Computed values

PET-OMat-S (machine-learned potential) predicts that Hf2ZrMoC4 (space group #12) has a K_0 of 251 GPa.
PET-OMat-S (machine-learned potential) gives ordered Hf2.5Zr0.5N4 (space group #166) a K_0 of 207 GPa.
MACE-MPA-0 (machine-learned potential) gives Ti3GaAl2 (space group P2/m) a K_0 of 124 GPa.
PET-OMat-S (machine-learned potential) gives YHfC4 (space group #47) a K_0 of 173 GPa.
EAM (force field) gives CoPtAuCu (space group #25) a K_0 of 187 GPa.
DFT (PBE) gives CuAu-ordered Ga0.5Al0.5As (space group #115) a K_0 of 64 GPa.
MACE-MPA-0 (machine-learned potential) gives Sn2Pb2SiGe5 (space group C2) a K_0 of 40 GPa.
PET-OMat-S (machine-learned potential) gives Ge6Si3C (space group #8) a K_0 of 77 GPa.
rigid-ion Morse (force field) predicts that ZrSiO4 (space group Cmmm) has a K_0 of 286 GPa. When ZrSiO4 (zircon, I41/amd) is measured, the bulk modulus is 227.98 GPa (single crystal, 298 K, adiabatic, Hill average from single-crystal elastic constants, ultrasonic pulse).
SevenNet-0 (machine-learned potential) gives TiIn3O6 (space group #146) a K_0 of 131 GPa.
MACE-MPA-0 (machine-learned potential) predicts that Cu2OSe (space group #115) has a K_0 of 76 GPa.
MACE-MPA-0 (machine-learned potential) gives α-elemental tin a K_0 of 36 GPa. Experiment gives Sn (Fd-3m) a bulk modulus of 43 GPa (diamond cubic (alpha)).